DFT results

Q: What does r2SCAN give for rhombohedral BiFeO3 in R3c?
A: The incompressibility is 109 GPa.
Experiment gives it a bulk modulus of 100 GPa (powder, synchrotron XRD in a diamond anvil cell at room temperature).

Task: estimate the r2SCAN+rVV10 result for double perovskite NaLaMgTeO6.
Answer: average volume per atom 12.0 A^3/atom